Computed values

Formula; Space group; Case; Functional; Remark; Result; experimental value
Th3P4-type U₃As₄; #220; -; r2SCAN+rVV10; -; calculated band-gap energy 0.00 eV; band gap = 0 eV (Th3P4 type, metallic, no gap)
ThAl₄C₄(120) surface; #87; -; r²SCAN; -; surface energy γ 1.64 J/m2; -
elpasolite Rb₂KFeF₆; -; -; r2SCAN+U; -; enthalpy of formation -2.95 eV atom⁻¹; -
BaHf₄N₆(001) surface; #11; -; r²SCAN; -; VBM depth below vacuum 1.31 eV; -
Sc₃Ge₂(211) surface; #127; -; r²SCAN; on (211), next to Sc; E_ads(dissociated NH₃, adjacent fragments, r2SCAN) -3.14 eV; -
AgAl₅S₈; #216; -; r²SCAN; -; "E_b (hydrogenic donor) 34.3 meV; orbit radius of a donor electron in the hydrogenic model 19.2 Å; static relative permittivity ε_r screening a point charge 10.9"; -
Sr₄GaSb(111) surface; #62; -; r2SCAN+rVV10; -; work function Φ 2.50 eV; -
LiNO₃; #167; -; HSE06; -; enthalpy of formation -0.95 eV atom⁻¹; formation enthalpy = -483.1 kJ/mol, or -1.001 eV/atom (298 K)
Ti₂Ir₃Si₄; #64; -; r²SCAN; -; cell volume per atom 14.4 Å3/atom; -
InPb₃Bi; #11; -; r2SCAN+rVV10; -; cell volume per atom 30.1 Å3/atom; -
Ta₃GaC₂; #194; -; r²SCAN; -; magnetization M 0.00 Bohr magnetons per atom; -
Cr₂F₅; #15; -; r2SCAN+U; -; cell volume per atom 12.8 Å3/atom; volume = 12.85 Å³/atom (diffraction)
LiRhIn₄; #140; -; r2SCAN+rVV10; -; magnetization M 0.00 Bohr magnetons per atom; -
InGeSe; R-3m; -; HSE06; -; calculated minimum direct band gap 0.75 eV; -
Ni2NbBO6; Pnma; (010) surface; r²SCAN; -; surface energy γ 1.15 J/m2; -
TiV3N4; Pm-3m; -; r²SCAN; -; "highest magnetic moment on any atom 1.34 μB; saturation magnetisation μ_0M_s 0.00 T; Fermi-level spin polarization magnitude 0.00 %; energy of the lowest non-ferromagnetic order relative to the ferromagnetic state -181 meV per magnetic atom"; -
AgHg2InS4; Cm; Au on In's site; the study of a defect (r2SCAN+rVV10, along one configuration coordinate); -; "full width at half maximum of the defect emission at 300 K 0.27 eV; Huang-Rhys factor of the defect 11.8"; -
Li₂Zn₂Mo₂O₉; #165; -; the study of doping limits (r2SCAN, against HSE06's band edges); -; n-type doping limit below the conduction band minimum 0.67 eV; -
Zn₂O(SO₄); #12; (201) face; r2SCAN+rVV10; -; surface energy γ 0.61 J/m2; -
Ag₂ZnSiTeS₃; #8; -; r2SCAN+rVV10; -; cell volume per atom 22.3 Å3/atom; -
monoclinic double perovskite Sr₂SmNbO₆; -; -; HSE06; 4f levels left out; calculated band-gap energy 4.85 eV; -
CaNiGe2O6; C2/c; (11-1) surface; r2SCAN+U; -; surface energy γ 1.13 J/m2; -
AgCd2GaSe2S2; Fmm2; -; r2SCAN+rVV10; -; bulk modulus 61 GPa; -
Ba₅Co₅O₁₄; #164; -; r2SCAN+rVV10; -; enthalpy of formation -2.13 eV atom⁻¹; -